crystal, symmetry, case, observed, theory, remark, result
ordered In0.75Ga0.25P, No. 25, "neutral P_i defect, 32 atoms/cell", "In0.75Ga0.25P (P63mc): band gap = 1.6 eV (nanostructure, 10 K, photoluminescence assigned to band-to-band emission)", hybrid DFT (HSE06), "doubtful: a missing or small moment may come from starting with too little spin, or none", theoretical widest DOS gap near the Fermi level EF 0.620 eV; theoretical occupied-unoccupied gap 0.000 eV
VSnSSe3, Pm, "sheet, 2 layers", -, rev-vdW-DF2, doubtful, electron spin polarization in an energy window around EF 60.64 %
SrMg2O3(010) surface, No. 71, 8.3 Å thick, -, r²SCAN+D3(BJ)-ATM, -, VBM depth below vacuum 4.61 eV
Ga6N5P, No. 146, "neutral V_N defect (site 1 of 3), 24 atoms/cell", -, DFT (r2SCAN), -, "avg. 1NN radial relaxation around the defect (+ outward, − inward) -0.014 Å; maximum host-atom displacement 0.267 Å"